Calculated properties

We ran TASK on orthorhombic CrNi3 (space group Pmmm) and found that its mean density of states in a window of roughly ±0.2 eV centred on EF is 1.287 states/eV per atom, its average vF is 1.903 10⁵ m/s, its spin polarization ratio near the Fermi energy is 12.42 % and its maximum local spin moment is 2.770 Bohr magnetons.

We ran HSE06+D3(BJ) on monoclinic HfSnS3Se (space group Pm) and found that its atomic volume is 22.2 Å3/atom.

When rhombohedral Cd4Be3S6Se (space group R3m) is calculated with PET-OMat-S (machine-learned potential), the atomic volume is 21.3 Å3/atom.

We ran DFT (r2SCAN) on tetragonal Pd2Co3Pt2Ni (space group I-4m2) and found that its mean density of states in a window of roughly ±0.2 eV centred on EF is 0.756 states/eV per atom, its spin polarization ratio near the Fermi energy is -64.93 % and its maximum local spin moment is 2.242 Bohr magnetons.

When rhombohedral NaIn4I5 (space group R-3m) (ε_biax = +1.2% in the (0001) plane) is calculated with hybrid DFT (HSE06), the computed smallest valence-to-conduction band gap at the same k-point is 2.085 eV.

When tetragonal ScAg2O4 (space group I41/a) is calculated with SevenNet-l3i5 (machine-learned potential), the wavenumber of the lowest-lying optical phonon at the Brillouin zone centre (negative if imaginary) is 100.6 cm⁻¹.

We ran DFT-PBEsol on tetragonal GdCoAl5 (space group P4/mmm) and found that its computed energy band gap is 0.00 eV.

When cubic TiCo (space group Pm-3m) (ε_biax = -1% in the (110) plane) is calculated with LDA (VWN), the mean density of states in a window of roughly ±0.2 eV centred on EF is 1.339 states/eV per atom, the average vF is 3.301 10⁵ m/s and the maximum local spin moment is 0.000 Bohr magnetons.

When Cr2MoVN4 (space group P3m1) (P3m1 order with 4% unlike pairs) is calculated with PET-OMat-S (machine-learned potential), the bulk modulus B is 296 GPa.

When trigonal CaLa2Se3 (space group P-3m1) is calculated with RPA@r2SCAN, the heat of formation is -2.15 eV per atom.

We ran rev-vdW-DF2 on MnPdPtO6 (space group P-31c) and found that its heat of formation is -0.95 eV per atom.

When triclinic C6H7FO3 (space group P1) (at 1 gigapascals) is calculated with HSE06+D3, the longest C–X distance (X = first-shell neighbor) is 1.089 Å and the relative volume change is -5.430 %.

We ran hybrid DFT (HSE06) on trigonal RbLiSiF6 (space group P312) and found that its computed smallest valence-to-conduction band gap at the same k-point is 9.352 eV.

When Ba2DyBiO6 (space group Fm-3m) is calculated with PET-OMat-S (machine-learned potential), the atomic volume is 16.5 Å3/atom. Experiment gives Ba2DyBiO6 (Fm-3m) a volume of 15.81 Å³/atom (diffraction).

We ran HISS on orthorhombic Ni3Sb2 (space group Ibam) and found that its atomic volume is 15.2 Å3/atom.

We ran rev-vdW-DF2 on orthorhombic Ti2NbMoS8 (space group Pmm2) (uniaxial strain ∥ [100]: -1%) and found that its mean density of states in a window of roughly ±0.4 eV centred on EF is 0.490 states/eV per atom, its strain energy per atom is 1.073 meV/atom and its axial stress under uniaxial loading (tensile positive) is -1.623 GPa.

We ran DFT (r2SCAN) on tetragonal Nb6MoPd (space group I4/mmm) and found that its heat of formation is -0.09 eV per atom.

When monoclinic VHg (space group P21/m) is calculated with DFT-PBEsol, the atomic volume is 17.2 Å3/atom.

We ran MACE-MPA-0 (machine-learned potential) on cubic manganese disulfide (MnS2) (space group Fd-3m) and found that its heat of formation is -0.56 eV per atom. Measurements on MnS2 (hauserite, Pa-3) find a formation enthalpy of -223.8 kJ/mol (298.15 K).

When orthorhombic Ti4Si3O (space group Cmmm) is calculated with DFT (r2SCAN), the theoretical density is 4.096 g/cc, the mean NN distance is 2.346 Å, the a-axis length is 7.233 Å, the cell parameter along the b axis is 10.03 Å, the lattice constant c is 3.262 Å and the average nearest-neighbor distance at the 6-coordinate Si site is 2.530 Å.

We ran DFT (r2SCAN) on tetragonal Pd8CoCuIn6 (space group I4/mmm) and found that its atomic volume is 16.5 Å3/atom.

We ran Stillinger-Weber (force field) on monoclinic Cd2ZnS3 (space group Cc) and found that its bulk modulus B is 66 GPa.

We ran r2SCAN+D3(BJ) on tetragonal LaAu2Li2 (space group I4/mmm) (ε_biax = -0.8% in the (001) plane) and found that its mean density of states in a window of roughly ±0.2 eV centred on EF is 0.457 states/eV per atom.

We ran DFT-PBEsol on Au2Al2SeS3 (space group C2) (remark: doubtful) and found that its mh* (harmonic average over directions) is 0.631 m_e.